Simulation summary

## NaAg2 (space group Fd-3m), +1.5% biaxial strain in the (001) plane
DFT (PBEsol) results
near-Fermi-level density of states (DOS, window half-width ≈ 0.2 eV): 0.275 states/eV per atom
direction-averaged Drude plasma frequency: 6.037 eV
in-plane Drude plasma frequency: 6.044 eV
ħω_p,c: 6.021 eV
direction-averaged resistivity scaling figure of merit (ρ0λ): 13.62 10⁻¹⁶ Ω m²
bulk resistivity × MFP, basal plane: 13.49 10⁻¹⁶ Ω m²

## CaGe (space group Cmcm)
PBE+D3(BJ) results
near-Fermi-level density of states (DOS, window half-width ≈ 0.2 eV): 0.436 states/eV per atom
mean magnitude of the group velocity on the Fermi surface: 4.269 10⁵ m/s

## fcc Ca (space group Fm-3m)
DFT (PBE) results
near-Fermi-level density of states (DOS, window half-width ≈ 0.2 eV): 1.276 states/eV per atom
mean magnitude of the group velocity on the Fermi surface: 3.663 10⁵ m/s
direction-averaged Drude plasma frequency: 4.154 eV
direction-averaged resistivity scaling figure of merit (ρ0λ): 11.86 10⁻¹⁶ Ω m²

## Al2RhTa (space group P4/mmm)
DFT (PBE) results
near-Fermi-level density of states (DOS, window half-width ≈ 0.2 eV): 0.518 states/eV per atom
mean magnitude of the group velocity on the Fermi surface: 4.995 10⁵ m/s

## rock-salt NbC (space group Fm-3m), -1.2% uniaxial strain along [110]
DFT (PBEsol) results
near-Fermi-level density of states (DOS, window half-width ≈ 0.2 eV): 0.358 states/eV per atom
mean magnitude of the group velocity on the Fermi surface: 8.155 10⁵ m/s
direction-averaged Drude plasma frequency: 7.631 eV
direction-averaged resistivity scaling figure of merit (ρ0λ): 7.003 10⁻¹⁶ Ω m²
E(ε) − E(0): 2.500 meV atom⁻¹
uniaxial stress σ (positive in tension): -6.043 GPa

## TaVN2 (space group P-6m2)
optB86b-vdW results
near-Fermi-level density of states (DOS, window half-width ≈ 0.2 eV): 0.307 states/eV per atom
mean magnitude of the group velocity on the Fermi surface: 2.898 10⁵ m/s

## Al (space group Fm-3m), -1.5% biaxial strain in the (001) plane
r2SCAN meta-GGA results
near-Fermi-level density of states (DOS, window half-width ≈ 0.2 eV): 0.339 states/eV per atom
mean magnitude of the group velocity on the Fermi surface: 15.60 10⁵ m/s
direction-averaged Drude plasma frequency: 12.39 eV
in-plane Drude plasma frequency: 12.31 eV
ħω_p,c: 12.55 eV
direction-averaged resistivity scaling figure of merit (ρ0λ): 5.377 10⁻¹⁶ Ω m²
measured: unstrained Al (Fm-3m): plasma energy 15.3 eV (Drude fit to optical data), plasma energy 14.76 eV (Drude fit to measurements, epsilon infinity taken as 1), product of resistivity and mean free path 7.6 10⁻¹⁶ Ω m² (single crystal, by Fuchs' model, residual resistivity against thickness)

## L12 Pb3Na
DFT (PBEsol) results
near-Fermi-level density of states (DOS, window half-width ≈ 0.2 eV): 0.505 states/eV per atom
modulus of rigidity (Hill average): 13.37 GPa
Hill-averaged Young's modulus: 35.98 GPa
elastic constant C11: 50.80 GPa
elastic constant C12: 32.81 GPa
elastic constant C44: 17.45 GPa

## CrB-type NbB (space group Cmcm)
DFT-LDA results
near-Fermi-level density of states (DOS, window half-width ≈ 0.2 eV): 0.237 states/eV per atom
mean magnitude of the group velocity on the Fermi surface: 5.907 10⁵ m/s

## hcp Y (space group P63/mmc)
DFT (PBEsol) results
near-Fermi-level density of states (DOS, window half-width ≈ 0.2 eV): 1.943 states/eV per atom
mean magnitude of the group velocity on the Fermi surface: 2.592 10⁵ m/s
modulus of rigidity (Hill average): 26.70 GPa
Hill-averaged Young's modulus: 66.17 GPa
elastic constant C11: 76.85 GPa
elastic constant C12: 23.54 GPa
measured: shear modulus 25.6 GPa (hexagonal), Young's modulus 64 GPa, C11 75 GPa, C12 29.2 GPa (hexagonal, single crystal, 298 K)

## Cu2TaTi (space group P-6m2)
DFT-LDA results
near-Fermi-level density of states (DOS, window half-width ≈ 0.2 eV): 1.031 states/eV per atom

## In3N2P (space group P3m1)
r2SCAN meta-GGA results
near-Fermi-level density of states (DOS, window half-width ≈ 0.2 eV): 0.099 states/eV per atom
direction-averaged resistivity scaling figure of merit (ρ0λ): 79.37 10⁻¹⁶ Ω m²
bulk resistivity × MFP, basal plane: 66.09 10⁻¹⁶ Ω m²

## Nb2Si2CN (space group P4mm)
DFT (PBE) results
near-Fermi-level density of states (DOS, window half-width ≈ 0.2 eV): 0.328 states/eV per atom

## fluorite-type Ga2Au
RPBE+D3 results
near-Fermi-level density of states (DOS, window half-width ≈ 0.2 eV): 0.318 states/eV per atom
mean magnitude of the group velocity on the Fermi surface: 11.24 10⁵ m/s

## body-centered tetragonal In, +1% uniaxial strain parallel to [100]
r2SCAN meta-GGA results
near-Fermi-level density of states (DOS, window half-width ≈ 0.2 eV): 0.424 states/eV per atom
mean magnitude of the group velocity on the Fermi surface: 15.71 10⁵ m/s
uniaxial stress σ (positive in tension): -0.079 GPa

## TiTaC (space group P3m1)
r2SCAN meta-GGA results
near-Fermi-level density of states (DOS, window half-width ≈ 0.2 eV): 0.892 states/eV per atom
mean magnitude of the group velocity on the Fermi surface: 2.884 10⁵ m/s
direction-averaged Drude plasma frequency: 4.411 eV
in-plane Drude plasma frequency: 4.321 eV
ħω_p,c: 4.587 eV
direction-averaged resistivity scaling figure of merit (ρ0λ): 8.354 10⁻¹⁶ Ω m²

## MoVN2 (space group Pmm2)
DFT (PBEsol) results
near-Fermi-level density of states (DOS, window half-width ≈ 0.2 eV): 0.466 states/eV per atom
mean magnitude of the group velocity on the Fermi surface: 3.968 10⁵ m/s
modulus of rigidity (Hill average): 242.9 GPa
Hill-averaged Young's modulus: 597.5 GPa
direction-averaged Drude plasma frequency: 5.037 eV
direction-averaged resistivity scaling figure of merit (ρ0λ): 8.648 10⁻¹⁶ Ω m²

## K (space group Im-3m)
DFT-LDA results
near-Fermi-level density of states (DOS, window half-width ≈ 0.2 eV): 0.717 states/eV per atom
mean magnitude of the group velocity on the Fermi surface: 8.147 10⁵ m/s

## Al3Cu2 (space group P-3m1), (0001) in-plane biaxial strain of +2%
WC results
near-Fermi-level density of states (DOS, window half-width ≈ 0.2 eV): 0.282 states/eV per atom

## Ir2Y (space group Fd-3m), lattice fixed to that of YAl2
DFT (PBEsol) results
near-Fermi-level density of states (DOS, window half-width ≈ 0.2 eV): 0.711 states/eV per atom
direction-averaged Drude plasma frequency: 2.405 eV
direction-averaged resistivity scaling figure of merit (ρ0λ): 25.56 10⁻¹⁶ Ω m²

## L12 Ga3Sc
rSCAN results
near-Fermi-level density of states (DOS, window half-width ≈ 0.2 eV): 0.416 states/eV per atom

## MoZrSi2 (space group R-3m)
DFT (PBE) results
near-Fermi-level density of states (DOS, window half-width ≈ 0.2 eV): 0.632 states/eV per atom
mean magnitude of the group velocity on the Fermi surface: 3.496 10⁵ m/s

## L11 PtCu (space group R-3m), at 10 GPa
r2SCAN meta-GGA results
remark: doubtful
near-Fermi-level density of states (DOS, window half-width ≈ 0.2 eV): 0.375 states/eV per atom
ħω_p,c: 5.210 eV

## L10 AuPd (space group P4/mmm)
DFT (PBEsol) results
remark: doubtful
near-Fermi-level density of states (DOS, window half-width ≈ 0.2 eV): 0.656 states/eV per atom

## WC-type NbN, at 4.5 gigapascals
LDA (VWN) results
near-Fermi-level density of states (DOS, window half-width ≈ 0.2 eV): 0.123 states/eV per atom

## A15 PtV3 (space group Pm-3n)
BLYP results
near-Fermi-level density of states (DOS, window half-width ≈ 0.2 eV): 1.595 states/eV per atom

## gamma-MoC, at 15 gigapascals
DFT (PBEsol) results
near-Fermi-level density of states (DOS, window half-width ≈ 0.2 eV): 0.201 states/eV per atom
mean magnitude of the group velocity on the Fermi surface: 5.945 10⁵ m/s
direction-averaged Drude plasma frequency: 4.451 eV
in-plane Drude plasma frequency: 4.609 eV
ħω_p,c: 4.119 eV
direction-averaged resistivity scaling figure of merit (ρ0λ): 15.67 10⁻¹⁶ Ω m²

## Al2Ca3Si2 (space group Immm)
r2SCAN meta-GGA results
near-Fermi-level density of states (DOS, window half-width ≈ 0.2 eV): 0.248 states/eV per atom

## MoSi3C4 (space group P3m1)
GFN1-xTB (tight binding) results
near-Fermi-level density of states (DOS, window half-width ≈ 0.2 eV): 0.330 states/eV per atom
modulus of rigidity (Hill average): 99.39 GPa
Hill-averaged Young's modulus: 248.4 GPa
elastic constant C11: 329.8 GPa
elastic constant C12: 113.1 GPa
elastic constant C13: 71.59 GPa

## Pt
DFT-LDA results
near-Fermi-level density of states (DOS, window half-width ≈ 0.2 eV): 1.729 states/eV per atom
mean magnitude of the group velocity on the Fermi surface: 4.474 10⁵ m/s
direction-averaged Drude plasma frequency: 9.019 eV
direction-averaged resistivity scaling figure of merit (ρ0λ): 3.404 10⁻¹⁶ Ω m²
measured: plasma energy 5.1 eV

## InBP2 (space group P3m1)
WC results
near-Fermi-level density of states (DOS, window half-width ≈ 0.2 eV): 0.141 states/eV per atom

## SnPd3 (space group Pm-3m), lattice fixed to that of Ni3Sn
DFT-LDA results
near-Fermi-level density of states (DOS, window half-width ≈ 0.2 eV): 0.265 states/eV per atom
mean magnitude of the group velocity on the Fermi surface: 3.474 10⁵ m/s